Calculated properties

r2SCAN meta-GGA predicts that the lithium platinum hydride Li5Pt2H12 (R-3m, no. 166) has a formation energy from the elements of -0.33 eV atom⁻¹.
r2SCAN meta-GGA gives LiAlTe2 (Cc) a r2SCAN electronic dielectric constant of 5.59.
r2SCAN meta-GGA gives the rubidium manganese bromide Rb3Mn2Br7 (I4/mmm, no. 139) a r2SCAN saturation magnetization μ_0M_s of 0.00 T.
r2SCAN meta-GGA gives LaOBr (P4/nmm, no. 129) a volume of 21.8 Å^3/atom. Measurements on it find a volume of 21.31 Å³/atom (diffraction).
r2SCAN+D4 predicts that LiGeI3 (P3m1, no. 156) has a theoretical minimum vertical gap between the valence and conduction bands of 2.08 eV.
HSE06 hybrid DFT predicts that α-GeTe (R3m, no. 160) has a theoretical band-gap energy of 0.75 eV. As measured, it has an optical gap of 0.5 eV.
r2SCAN meta-GGA gives Zr3O (Cmmm) a formation energy from the elements of -1.52 eV atom⁻¹.
r2SCAN+U predicts that the magnesium iron titanium oxide MgFe2TiO6 (R3, no. 146) has a ρ of 4.54 g/cm3.